IrCoLuGe2 in #119, -1.5% (001) biaxial strain | PBEsol (remark: without LO-TO splitting) | ω_max(Γ): 307 cm^-1
ordered Rb2PtSTe0.5Se0.5 in #8 | PBEsol (remark: without LO-TO splitting) | ω_max(Γ): 312 cm^-1
Ca3SnF2 in Cmcm | r2SCAN (remark: without LO-TO splitting) | ω_max(Γ): 407 cm^-1
InYSe2 in #166 | r2SCAN (remark: without LO-TO splitting) | ω_max(Γ): 201 cm^-1
Pb2TiSe2S2 in Fmm2, on the lattice of Cd2TiSe2S2 | r2SCAN (remark: without LO-TO splitting) | ω_max(Γ): 404 cm^-1
TaB2 (tantalum diboride) in #59 | PBEsol (remark: without LO-TO splitting) | ω_max(Γ): 720 cm^-1
CdCa2IBr5 in #8, ε_[010] = +1.2%, uniaxial | r²SCAN+D3(BJ) (remark: without LO-TO splitting) | ω_max(Γ): 235 cm^-1
GaIr2Hf in #139, -2.4% (001) biaxial strain | HSE06 (remark: without LO-TO splitting) | ω_max(Γ): 217 cm^-1
Bi2SnIn2 in #12 | PET-MAD-S 1.6 (machine-learned potential) (remark: doubtful: it relaxed to a cell whose proportions differ from the given one's by over 8%; without LO-TO splitting) | ω_max(Γ): 140 cm^-1
PtRhIrTi in #47, ε_[100] = +1.5%, uniaxial | PBEsol (remark: without LO-TO splitting) | ω_max(Γ): 223 cm^-1
AlAg2Cu in #139, lattice parameters set to CuAg2In values | HSE06 (remark: without LO-TO splitting) | ω_max(Γ): 173 cm^-1
Ag2CO3 in P21/m, at 5 GPa | PBEsol (remark: without LO-TO splitting) | ω_max(Γ): 1524 cm^-1
AlTi3B in #221 | HSE12 (remark: without LO-TO splitting) | ω_max(Γ): 750 cm^-1
Co2HfB2 in #139 | r2SCAN (remark: without LO-TO splitting) | ω_max(Γ): 585 cm^-1
ordered Ge0.3Si0.7 in #160, +0.75% (0001) biaxial strain | PBEsol (remark: without LO-TO splitting) | ω_max(Γ): 488 cm^-1; vs experimental value: Ge0.3Si0.7 (alloy, Fd-3m): highest zone-centre phonon 499 cm⁻¹ (film, Raman)
ZnAu in #187 | HSE06 (remark: without LO-TO splitting) | ω_max(Γ): 149 cm^-1
Ti3Mo2Cu in P4/mmm | PET-OMat-S (machine-learned potential) (remark: without LO-TO splitting) | ω_max(Γ): 282 cm^-1
Sr2MgZn in R3m | PBEsol (remark: without LO-TO splitting) | ω_max(Γ): 239 cm^-1
ordered Hg0.25Zn0.75S0.25Te0.75 in #156, +0.8% (10-10) biaxial strain | PBEsol (remark: without LO-TO splitting) | ω_max(Γ): 298 cm^-1
HgAt in #216, lattice parameters set to AgAt values | r2SCAN (remark: without LO-TO splitting) | ω_max(Γ): 100 cm^-1
Ta6O in #12, at 20 GPa | r2SCAN (remark: without LO-TO splitting) | ω_max(Γ): 719 cm^-1
Ga3P2As in #156, -1.5% (0001) biaxial strain | PBEsol (remark: without LO-TO splitting) | ω_max(Γ): 371 cm^-1
Ga3SbN2 in Cmc21 | PBEsol (remark: without LO-TO splitting) | ω_max(Γ): 578 cm^-1
AlZr2Si2 in #15 | PET-OMat-S (machine-learned potential) (remark: without LO-TO splitting) | ω_max(Γ): 437 cm^-1
B3AlAsSb3 in #160, lattice parameters set to B3AlPSb3 values | r2SCAN (remark: without LO-TO splitting) | ω_max(Γ): 615 cm^-1
GeBi4Te7 in #164, ε_[11-20] = -0.8%, uniaxial | rVV10 (remark: without LO-TO splitting) | ω_max(Γ): 139 cm^-1
NaGaO2 (sodium metagallate) in #166, +3% (0001) biaxial strain | PET-OMat-S (machine-learned potential) (remark: without LO-TO splitting) | ω_max(Γ): 510 cm^-1
Tl2MgCaCl6 in #148 | r2SCAN (remark: without LO-TO splitting) | ω_max(Γ): 278 cm^-1
AlClBr2 in #1 | r²SCAN+D3(BJ) (remark: without LO-TO splitting) | ω_max(Γ): 405 cm^-1
YLaRbKTe4 in #10, +1.6% biaxial (001) strain at constant perpendicular cell length | r2SCAN (remark: without LO-TO splitting) | ω_max(Γ): 157 cm^-1
ZnSrSeO5 in #15, lattice parameters set to SrZnTeO5 values | PET-OMat-S (machine-learned potential) (remark: without LO-TO splitting) | ω_max(Γ): 592 cm^-1
ordered In0.75Al0.25P0.75As0.25 in #160 | r2SCAN (remark: without LO-TO splitting) | ω_max(Γ): 433 cm^-1